PtSe2 (platinum(IV) selenide), sheet, uniaxial ΔL/L_0 = -0.5% along the in-plane direction orthogonal to a shortest lattice vector
functional: HSEsol
valence band maximum below the vacuum level: 6.16 eV

CaPb3I8, sheet, +1.5% equibiaxial in-plane strain
functional: PBE+D3(BJ)
valence band maximum below the vacuum level: 6.54 eV

Cs2TiWBr6 (P-3m1)
functional: GGA-PBE
mass density: 4.992 g cm⁻³
⟨d_NN⟩: 2.869 Å
lattice parameter a: 8.316 Å
lattice parameter c: 5.427 Å
mean bond length between the Br site and its 2 nearest neighbours: 2.681 Å

AuPb4 (Ccce), started as Aea2
functional: MS2
formation energy per atom: -0.04 eV/atom

CrNb3N4 (R-3m)
functional: GGA-PBE
lattice parameter a: 3.084 Å
lattice parameter c: 30.05 Å
mass density: 7.786 g cm⁻³
⟨d_NN⟩: 2.159 Å

AuAlS2 (R3m)
functional: PET-OMat-S (machine-learned potential)
lowest zone-centre optic mode frequency (negative when imaginary): 61.50 cm-1

AlB6N4P3 (Cm)
functional: GGA-PBEsol
lattice parameter a: 8.992 Å
lattice parameter b: 2.600 Å
lattice parameter c: 10.42 Å
mass density: 3.311 g cm⁻³
⟨d_NN⟩: 1.706 Å
conventional-cell β: 97.35 °

ThSb2 (P4/nmm)
functional: GGA-PBEsol
mean atomic volume: 28.6 Å³/atom
observed: volume = 28.97 Å³/atom (diffraction)

wurtzite zinc(II) sulfide (P63mc), +0.5% uniaxial strain parallel to [0001]
functional: HSE06@PBE
computed electronic band gap: 3.18 eV
observed: unstrained ZnS (2H, P63mc): band gap = 3.91 eV (2 K, gap at Gamma)

LiCoO2 (lithium cobaltate) (P63mc)
functional: PBE0
computed electronic band gap: 4.88 eV

high quartz (silicon(IV) oxide), -0.8% biaxial strain parallel to (0001)
functional: BKS (force field)
strain energy: 0.869 meV atom⁻¹
mean in-plane stress σ_∥ (positive = tensile): -1.260 GPa

ordered Sc0.5Al0.25Ga0.25N (P3m1), -3.6% uniaxial strain parallel to [1-100]
functional: GGA-PBEsol
electron effective mass m*: 0.29 mₑ

Sc4IrPtGa2 (R-3m), +1.6% biaxial strain in the (0001) plane
functional: PET-OMat-S (machine-learned potential)
strain energy: 5.521 meV atom⁻¹
mean in-plane stress σ_∥ (positive = tensile): 2.979 GPa

InGa3Al2As6 (P3m1), +1% biaxial strain parallel to (11-20)
functional: GGA-PBEsol
strain energy: 1.954 meV atom⁻¹
mean in-plane stress σ_∥ (positive = tensile): 1.388 GPa

ordered Rb0.5Li0.5I0.5Br0.5 (R3m)
functional: SevenNet-l3i5+D3(BJ) (machine-learned potential)
remark: without LO-TO splitting
highest-frequency Γ mode without LO–TO splitting: 233 cm-1

Fe3NiB2 (Fmm2)
functional: MACE-MPA-0 (machine-learned potential)
lowest zone-centre optic mode frequency (negative when imaginary): 77.18 cm-1

TiWO5 (I4mm)
functional: GGA-PBE
lattice parameter a: 5.175 Å
lattice parameter c: 9.290 Å
mass density: 4.160 g cm⁻³
⟨d_NN⟩: 1.861 Å

MoPt2-type VPt2, +1.2% biaxial strain parallel to (100)
functional: PET-OMat-S (machine-learned potential)
strain energy: 5.637 meV atom⁻¹
mean in-plane stress σ_∥ (positive = tensile): 5.083 GPa

ordered Ca0.5Sr0.5ZrO3 (Amm2)
functional: r²SCAN
remark: doubtful: it includes the strain energy of another functional's geometry
formation energy per atom: -3.54 eV/atom

LiCrC2O6 (R32)
functional: PET-OMat-S (machine-learned potential)
remark: without LO-TO splitting
highest-frequency Γ mode without LO–TO splitting: 1410 cm-1

In2GaAs3 (P3m1)
functional: PET-OMat-S (machine-learned potential)
formation energy per atom: -0.24 eV/atom

ordered HgBr0.5I0.5 (I4mm), +1% biaxial strain parallel to (110)
functional: GGA-PBEsol
harmonic average of the effective mass of holes over crystal directions: 0.628 mₑ
strain energy: 1.339 meV atom⁻¹
mean in-plane stress σ_∥ (positive = tensile): 0.664 GPa

PtAl7 (R-3m)
functional: EAM (force field)
remark: doubtful: it relaxed to a cell whose proportions differ from the given one's by over 8%
C44: 30.92 GPa
Poisson's ratio (Hill): 0.329
v_L (polycrystal): 5.154 km s⁻¹
polycrystalline transverse sound velocity: 2.604 km s⁻¹
Θ_D (elastic): 344.3 K

BaSrTi2O6 (P4/mmm), +3% shear strain between [110] and [001]
functional: vdW-DF-cx
computed lowest direct bandgap: 2.013 eV
observed: BaSrTi2O6 (alloy, Pm-3m): smallest direct gap = 3.96 eV (film, optical transmittance)

NbW3S6Se2 (P3m1)
functional: r2SCAN+D3(BJ)-ATM
computed electronic band gap: 0.00 eV

fluorite hafnium dioxide
functional: GGA-PBEsol
formation energy per atom: -3.51 eV/atom
observed: HfO2 (phase not stated): formation enthalpy = -1113.7 kJ/mol, or -3.8476 eV/atom

Sn2PtS6 (P-3m1)
functional: LDA (VWN)
electron effective mass m*: 0.40 mₑ

Ag2CdGeSe4 (C2)
functional: GGA-PBEsol
mean atomic volume: 25.7 Å³/atom

Cu2CoSnS4 (Fmm2), +1% uniaxial strain along [010]
functional: GGA-PBEsol
longest center-to-vertex distance in the Co coordination polyhedron: 2.212 Å
mean lateral strain ε_lat: -0.345 %

3R-MoSSe (R3m)
functional: PBE+D3(BJ)
formation energy per atom: -0.85 eV/atom

CdI2-type palladium ditelluride
functional: LDA
remark: doubtful
mean carrier speed at the Fermi energy: 6.087 10⁵ m/s

ordered In0.5Ga0.5S0.75Se0.25 (P3m1), +1.5% biaxial strain parallel to (0001)
functional: PBE+D3(BJ)
(0001) out-of-plane strain: -0.889 %